DFT results

Bi2Si3O9 (space group P63/m), at 6 GPa by r²SCAN → change in volume -7.261 %
C₁₀H₁₈Br₂N₄S₂Sn (space group P-1, no. 2) by HSE06+BSE (remark: doubtful: the cell's symmetry or starting geometry may have kept it from a lower structure) → binding energy of the lowest direct exciton 1.103 eV
niobium molybdenum sulfide (NbMoS₄), freestanding sheet, +4% in-plane biaxial strain by r²SCAN+rVV10 → work function 6.3 eV
cadmium tin oxide (CdSn₅O₆), freestanding sheet, -1.6% in-plane biaxial strain by WC (remark: doubtful) → ionization energy 4.7 eV
AlW₄ intermetallic (space group I4/m, no. 87) by HISS → density of states within about 0.2 eV of the Fermi level 0.324 states/eV per atom
Mg₂Pb₃S₃Se₂ (space group Imm2, no. 44), at 6 GPa by HSE → calculated band gap 0.8 eV
C2N2S (space group Pbca), +3% biaxial strain in the (100) plane by GW (G0W0 from PBE) → calculated band gap 7.0 eV
FeC₄N₆ (space group P4₂/mnm, no. 136) by r²SCAN → bulk modulus 63 GPa
Rb2K2Mg2SnSi (space group Amm2), on the lattice of Rb2K2Cd2SnSi by HSE → calculated band gap 0.6 eV
In₂GaB₂N₅ (space group Cm, no. 8) by GGA-PBEsol → calculated band gap 1.0 eV
ZrNbSe₃Te (space group Pm, no. 6), (001) plane strained biaxially by -1.5% by HSE12s → calculated band gap 0.0 eV
ordered LaZnAl₀.₇₅In₀.₂₅ (space group Pm, no. 6), uniaxially strained by -0.75% along [100] by HSE → density of states within about 0.4 eV of the Fermi level 0.440 states/eV per atom, energy relative to the unstrained cell 0.359 meV/atom, uniaxial stress, positive in tension -0.689 GPa
enstatite (magnesium metasilicate), [010], [001] shear strain component = +3% by r²SCAN (remark: without LO-TO splitting) → highest zone-center phonon 1152 cm⁻¹; vs observed: unstrained MgSiO3 (Pbca): highest zone-centre phonon = 1152 cm⁻¹ (60 K, polarised infrared reflectance)
CoTa intermetallic (space group Pm-3m, no. 221) by LDA (remark: not the ground state) → density of states within about 0.2 eV of the Fermi level 1.560 states/eV per atom, mean Fermi velocity 3.456 10⁵ m/s, largest spin moment on one atom 0.000 μB
monoclinic Cu₂SiS₃ by HSE → electron effective mass 0.28 electron masses
iridium germanide (IrGe) (space group P6₃/mmc, no. 194) by MACE-MPA-0 (machine-learned potential) → formation energy -0.3 eV per atom; vs observed: IrGe (Pnma): formation enthalpy = -66.21 kJ/mol, or -0.3431 eV/atom (direct synthesis calorimetry)
tin rhenium selenide (SnReSe₄) (space group P2/m, no. 10) by optB88-vdW → magnetic moment 0.2 μB per atom
LiNbCoAl (space group P4/nmm) by PET-OMat-S (machine-learned potential) → energy relative to the F-43m order 224.4 meV/atom
W₄IrPt₃ intermetallic (space group Fmm2, no. 42) by PET-OMat-S (machine-learned potential) → volume 15 Å³ per atom
SrCd5Bi4 (space group P-3m1), +0.5% uniaxial strain along [11-20] by GGA-PBEsol → volume 30 Å³ per atom
Sr2IrCu (space group R3m) by optB86b-vdW → density of states within about 0.2 eV of the Fermi level 0.600 states/eV per atom, mean Fermi velocity 2.420 10⁵ m/s
scandium cobalt titanium silicide (ScCoTiSi₂) (space group C2/m, no. 12), (100) plane strained biaxially by +1% by r²SCAN → density of states within about 0.2 eV of the Fermi level 0.558 states/eV per atom, energy relative to the unstrained cell 2.500 meV/atom, mean in-plane stress, positive in tension 2.846 GPa
titanium platinum germanide (TiPtGe) (space group P2₁/m, no. 11), in the unit cell of VPtGe by r²SCAN → density of states within about 0.2 eV of the Fermi level 0.569 states/eV per atom, shear modulus (Hill average) 75.18 GPa, Young's modulus (Hill average) 203.0 GPa, Poisson's ratio (Hill average) 0.350, longitudinal speed of sound in a polycrystal 5.199 km/s, transverse speed of sound in a polycrystal 2.496 km/s
Ir₃Co₄ intermetallic (space group R3m, no. 160) by GGA-PBEsol (remark: without LO-TO splitting) → highest zone-center phonon 286 cm⁻¹
H₂CoO₂, freestanding sheet, two-up, one-down spin sequence by mBEEF → magnetic moment 0.2 μB per atom
zirconium gallium boride (Zr₂GaB) (space group R-3m, no. 166), (11-20) plane strained biaxially by +1% by MS0 → density of states within about 0.2 eV of the Fermi level 0.467 states/eV per atom, mean Fermi velocity 4.686 10⁵ m/s
C₁₀H₁₀Au₂Cl₂N₂Se₂ (space group P-1, no. 2) by rVV10 → hole mass (harmonic mean over directions) 2.786 m_e, shear modulus (Hill average) 4.03 GPa, Young's modulus (Hill average) 11.08 GPa, Poisson's ratio (Hill average) 0.376
Sn₄CdSe₂Te₃ (space group R3m, no. 160) by evGW0@r²SCAN → calculated band gap 0.2 eV
Sc₂IrCoGa₄ intermetallic (space group Amm2, no. 38) by SevenNet-0 (machine-learned potential) → lowest optical phonon at the zone centre (negative if imaginary) 59.38 cm⁻¹
BeZn₃SeTe₃ (space group Amm2, no. 38) by TASK → electron effective mass 0.20 electron masses
Sr2CrReO6 (space group Fm-3m) by optB86b-vdW+U (remark: doubtful) → magnetic moment 0.1 μB per atom; vs observed: Sr2CrReO6 (Fm-3m): saturation moment per atom = 0.129 μB (film, magnetometry)
Ir₇Zn intermetallic (space group Fm-3m, no. 225) by SevenNet-0 (machine-learned potential) → lowest optical phonon at the zone centre (negative if imaginary) 60.08 cm⁻¹